Computed values

- cubic perovskite BaNbO3 (space group Pm-3m, no. 221): TPSS cell volume per atom 13.8 A^3/atom; vs experiment: volume 13.18 Å³/atom (diffraction)